Calculations on Sc2Cu3Ga (R-3m) with r²SCAN+D3(BJ)-ATM yield a density of states within about 0.2 eV of the Fermi level of 0.565 states/eV per atom. With PBEsol, we obtain for Cs₂SrMgBr₆ (#225) a bulk modulus of 23 GPa. Calculations on alpha-cadmium(II) sulfate with HSE06 yield a volume of 12.6 Å³ per atom. As measured, it has a volume of 12.12 Å³/atom (diffraction). Calculations on W₅TiAl₂ (#115) with PBEsol yield a resistivity at 300 K of 65.8 μΩ cm. With HSE06, we obtain for CuRhPt₂Al₄ (#99) a computed band gap of 0.00 eV. Calculations on Zr₂GaP (#166) with r2SCAN (remark: doubtful) yield a resistivity at 300 K of 37.9 μΩ cm. Calculations on Al₂SeSBr₂ (#2) (on the lattice of Al2SeSCl2) with LDA yield a computed band gap of 2.79 eV. With PBEsol, we obtain for HgCd₅Se₂Te₄ (#156) a formation energy of -0.39 eV per atom. Calculations on TiAg₂ (#191) with r2SCAN yield a resistivity times mean free path, ρλ (in the basal plane) of 12.24 10⁻¹⁶ Ω m² and a resistivity times mean free path, ρλ (along c) of 7.172 10⁻¹⁶ Ω m². Calculations on hafnium tungstate (HfW₂O₈) (#164) (-1.6% biaxial strain in the (0001) plane) with rVV10 yield a computed smallest direct gap of 3.696 eV. With r2SCAN, we obtain for alpha-V2O5 (Pmmn) (remark: without LO-TO splitting) a highest zone-center phonon frequency of 1055 cm⁻¹. Measurements on it find a highest zone-centre phonon of 996 cm⁻¹ (layered V2O5 (PDF 41-1426), powder, operando Raman spectroscopy). Calculations on PbMg₄SeTe₄ (#139) (at 4 GPa) with AM05 yield a volume of 25.1 Å³ per atom. With LC-ωPBE+SOC, we obtain for TiSn₃S₆Se₂ (#166) a computed smallest direct gap of 5.595 eV. With r2SCAN, we obtain for Co4As4SeS3 (R3) a mean electron effective mass of 3.01 electron masses. With GFN1-xTB (tight binding), we obtain for Pb₄SSe₂Te (#10) (+1.6% biaxial strain in the (001) plane) (remark: without LO-TO splitting) a highest zone-center phonon frequency of 221 cm⁻¹. With HSE06, we obtain for Rb6ICl5 (P-62m) a formation energy of -1.97 eV per atom.